DFT results

tetragonal Ga3AlSb4 (No. 115)
functional: DD-RSH-CAM
calculated max. energy gap near EF: 0.936 eV
calculated HOMO-LUMO gap: 0.936 eV

tetragonal InGaPAs (No. 115), neutral As-on-P antisite (AsP) (next to 4 Ga), supercell size: 32 atoms
functional: DFT-HSE06
calculated max. energy gap near EF: 1.171 eV
calculated HOMO-LUMO gap: 1.171 eV

CuCNS (P63mc), Zn substituting for C, 1 in 8
functional: HISS
remark: doubtful
calculated max. energy gap near EF: 1.948 eV
lab value: undoped CuCNS (P63mc): band gap = 3.6 eV

half-Heusler HfRhAs (F-43m), neutral Rh interstitial, 24-atom cell
functional: TM
calculated max. energy gap near EF: 0.221 eV
calculated HOMO-LUMO gap: 0.000 eV

NiO (Fm-3m), Br substituting for O, 1 in 16
functional: r2SCANh
remark: not the ground state
calculated max. energy gap near EF: 1.381 eV
total spin moment per cell: 31 μB
highest spin moment of any atom: 1.739 μB
lab value: undoped NiO (Fm-3m): band gap = 4.2 eV (probably from optical gap)

tetragonal SrCuSF (No. 129), Bi on the S site (BiS), substitution level 1/8
functional: DFT-HSE06
calculated max. energy gap near EF: 1.602 eV
calculated HOMO-LUMO gap: 0.000 eV
highest spin moment of any atom: 0.249 μB
lab value: undoped SrCuSF (P4/nmm): band gap = 3.1 eV

Cd3ZnS3Te (R3m), Cl substituting for Te, 1 in 4
functional: vdW-DF-C09
calculated max. energy gap near EF: 0.715 eV
calculated HOMO-LUMO gap: 0.000 eV

monoclinic Li3AlGa2O6 (No. 12), neutral Li monovacancy (VLi) (site 2 of 2), supercell size: 36 atoms
functional: PBEsol+D3
calculated max. energy gap near EF: 4.455 eV
calculated HOMO-LUMO gap: 0.000 eV

orthorhombic BaSi2, Ag on the Si site (AgSi) (site 2 of 3), substitution level 1/16
functional: HISS
remark: doubtful: the cell isn't fully relaxed
calculated max. energy gap near EF: 0.267 eV
calculated HOMO-LUMO gap: 0.000 eV
total spin moment per cell: 1 μB
highest spin moment of any atom: 0.106 μB
lab value: undoped BaSi2 (Pnma): band gap = 1.3 eV

monoclinic SrWO4 (No. 15), Ca on the Sr site (CaSr), substitution level 1/4
functional: DFT (LDA)
calculated max. energy gap near EF: 4.164 eV
calculated HOMO-LUMO gap: 4.164 eV

cubic BaSr7Ti8O24 (No. 221), neutral O monovacancy (VO) (site 2 of 2), supercell size: 40 atoms
functional: DFT-r2SCAN
remark: doubtful: the cells may be in different spin or electronic states, so their differences needn't come from the stated change
calculated max. energy gap near EF: 2.438 eV

rhombohedral LaSb5O12 (No. 166)
functional: DFT-HSE06
calculated max. energy gap near EF: 4.702 eV
calculated HOMO-LUMO gap: 4.702 eV

hexagonal WSi2 (P6222)
functional: DFT-HSE06
calculated max. energy gap near EF: 0.448 eV
calculated HOMO-LUMO gap: 0.448 eV
lab value: WSi2 (hexagonal, P6222): band gap = 0.4 eV (film, from temperature dependence of resistivity, resistivity versus temperature)

In3AlP2Sb2 (Amm2), S substituting for P, 8.33% S
functional: DFT-HSE06
calculated max. energy gap near EF: 0.513 eV
calculated HOMO-LUMO gap: 0.000 eV

rock salt SnTe
functional: LMBJ
calculated max. energy gap near EF: 0.253 eV
calculated HOMO-LUMO gap: 0.253 eV
lab value: band gap = 0.18 eV (rock salt)

ullmannite-type IrSbSe (P213), Bi substituting for Sb, 1 in 8
functional: DFT-HSE06
calculated max. energy gap near EF: 1.686 eV
calculated HOMO-LUMO gap: 1.686 eV

rhombohedral InAlN2 (No. 160)
functional: DFT-HSE06
calculated max. energy gap near EF: 1.690 eV
calculated HOMO-LUMO gap: 1.690 eV
lab value: Al0.5In0.5N (alloy, wurtzite, P63mc): optical gap = 2.56 eV (film, sputtered on sapphire, degenerate n-type 10^20-10^21 cm-3, Burstein-Moss shifted)

monoclinic BaTi5O11 (No. 14), neutral Ba monovacancy (VBa), supercell size: 68 atoms
functional: DFT-HSE06
remark: doubtful: a hybrid seldom loses a moment, so this one has probably kept a false state from its start
calculated max. energy gap near EF: 2.293 eV
calculated HOMO-LUMO gap: 2.293 eV
total spin moment per cell: 0.000 μB
highest spin moment of any atom: 0.822 μB

trigonal Mg4SnSiO8 (No. 156), neutral O monovacancy (VO) (site 3 of 4), supercell size: 42 atoms
functional: HISS
calculated max. energy gap near EF: 3.705 eV
calculated HOMO-LUMO gap: 3.705 eV

chalcopyrite CuInS2, Sb on the In site (SbIn), substitution level 1/8
functional: HISS
calculated max. energy gap near EF: 1.343 eV
calculated HOMO-LUMO gap: 1.343 eV
lab value: undoped CuInS2 (tetragonal, I-42d): band gap = 1.5 eV (direct)

orthorhombic SrSnO3 (No. 74)
functional: DFT-HSE06
calculated max. energy gap near EF: 3.472 eV
calculated HOMO-LUMO gap: 3.472 eV
lab value: SrSnO3 (Pnma): optical gap = 4.1 eV (roughly, an indirect gap, at an unstated temperature)

cubic NaCaCrH6 (No. 216), neutral Ca monovacancy (VCa), supercell size: 36 atoms
functional: DFT-HSE06
remark: doubtful
calculated max. energy gap near EF: 1.746 eV

tetragonal Sc2MoO6 (No. 136)
functional: DFT-HSE06
calculated max. energy gap near EF: 3.075 eV
calculated HOMO-LUMO gap: 3.075 eV

hexagonal La3NiInS7 (No. 173), Cl on the S site (ClS) (site 1 of 3), substitution level 1/14
functional: DFT-PBEsol
remark: not the ground state; doubtful
calculated max. energy gap near EF: 0.390 eV

triclinic Nb2S9 (No. 2), Te on the S site (TeS) (site 5 of 9), 2.78% Te substitution
functional: TASK
calculated max. energy gap near EF: 1.398 eV
calculated HOMO-LUMO gap: 1.398 eV

thortveitite-type Mn2P2O7 (No. 12), Fe on the Mn site (FeMn), substitution level 1/8
functional: DSH
remark: not the ground state
calculated max. energy gap near EF: 6.108 eV
calculated HOMO-LUMO gap: 6.108 eV
total spin moment per cell: 39 μB
highest spin moment of any atom: 4.530 μB

orthorhombic IOF3 (No. 19), Sn on the I site (SnI), 12.5% Sn substitution
functional: HSE06+D3(BJ)
calculated max. energy gap near EF: 2.597 eV
calculated HOMO-LUMO gap: 2.038 eV
total spin moment per cell: 1 μB
highest spin moment of any atom: 0.201 μB

monoclinic Zn6S5Se (No. 6)
functional: r2SCAN0
calculated max. energy gap near EF: 4.046 eV
calculated HOMO-LUMO gap: 4.046 eV

tetragonal Ba8AgAs5 (No. 82), Ge on the As site (GeAs) (site 1 of 2), 20% Ge substitution
functional: DFT-HSE06
calculated max. energy gap near EF: 0.547 eV
calculated HOMO-LUMO gap: 0.000 eV
total spin moment per cell: 1 μB

CuMoO4-III
functional: LC-ωPBE
remark: not the ground state
calculated max. energy gap near EF: 7.523 eV
calculated HOMO-LUMO gap: 7.523 eV
highest spin moment of any atom: 0.754 μB

MoTe2, atomically thin sheet
functional: rev-vdW-DF2
calculated max. energy gap near EF: 1.040 eV
calculated HOMO-LUMO gap: 1.040 eV

monoclinic MgZn5O6 (No. 6), Cu on the Zn site (CuZn) (site 3 of 5), substitution level 1/10
functional: DD-RSH-CAM
remark: doubtful
calculated max. energy gap near EF: 4.238 eV